Computed values

AcThB2C2 (C2/m), (11-2) surface by DFT (r2SCAN) → work function 2.41 eV
BaBi₃ (Pm-3m), (221) surface by r²SCAN+rVV10 → work function 3.45 eV
Rh (Fm-3m), (110) surface by DFT (PBE) → work function 4.55 eV; vs measured: work function = 4.8 eV ((110) face)
C49 TiSi2 (Cmcm), (021) surface by DFT (PBE) → work function 4.76 eV; vs measured: TiSi2 (Fddd): work function = 4 eV (approximate mid-value of reported values)
Pt2Si (Fm-3m), (111) surface by DFT (PBE) → work function 4.90 eV; vs measured: Pt2Si (I4/mmm): work function = 5.6 eV (approximate mid-value of reported values)
ZrZn₂Al (P4/mmm), (111) surface by DFT (r2SCAN) → work function 3.92 eV
CsRu₂As₂ (I4/mmm), (001) surface by DFT (PBE) → work function 1.22 eV
La₂Co (Pnnm), (110) surface, spin-restricted by DFT (PBE) → work function 2.68 eV
RhSn (Pm-3m), (110) surface by r²SCAN+rVV10 → work function 4.59 eV
Li2Lu2Cu2P3 (P-3m1), (0001) surface by DFT (r2SCAN) → work function 2.35 eV
ZrTe (P-6m2), (11-20) surface by r²SCAN+rVV10 → work function 3.70 eV
Ca₂DySi₃ (Pnma), (310) surface by DFT (r2SCAN) → work function 3.34 eV
HfZr₂ (C2/m), (31-3) surface by DFT (r2SCAN) → work function 3.84 eV
Ni2TiAl (P63/mmc), (10-10) surface, no spin by DFT (r2SCAN) → work function 4.05 eV
LaRuSb (P4/nmm), (001) surface by DFT (r2SCAN) → work function 2.07 eV
La2IrGe2 (C2/m), (001) surface by r²SCAN+rVV10 → work function 2.47 eV
AcAlGe (Imma), (101) surface by DFT (r2SCAN) → work function 2.26 eV
Zr2AsTe2 (R-3m), (0001) surface by DFT (r2SCAN) → work function 5.03 eV
Sc2Au3 (I4/mmm), (001) surface by DFT (r2SCAN) → work function 4.66 eV
Ba₂IrGa (P-3m1), (11-20) surface by DFT (r2SCAN) → work function 2.41 eV
ZrVGe (I4/mmm), (001) surface by DFT (r2SCAN) → work function 2.93 eV
LiPt (P-6m2), (0001) surface by DFT (PBE) → work function 2.59 eV
BaNi₁₂Be₆ (R-3m), (01-12) surface, spin-restricted by DFT (r2SCAN) → work function 4.18 eV
NaScPd2 (Fm-3m), (111) surface by DFT (PBE) → work function 2.89 eV
VMn (P4/nmm), (001) surface, spin-restricted by DFT (PBE) → work function 4.05 eV
ScNbN2 (P63/mmc), (0001) surface by DFT (PBE) → work function 3.25 eV
SmRh (Pm-3m), (110) surface by DFT (PBE) → work function 3.36 eV
AcPdGe (P6₃/mmc), (0001) surface by DFT (r2SCAN) → work function 1.89 eV
MgAgAs-type YAuPb, (110) surface by r²SCAN+rVV10 → work function 3.95 eV
C14 Laves phase YRe₂, (10-10) surface by DFT (r2SCAN) → work function 3.14 eV
AlB2-type BaGa₂ (P6/mmm), (10-11) surface by DFT (PBE) → work function 2.98 eV
LaIr3 (Pm-3m), (221) surface by DFT (PBE) → work function 3.36 eV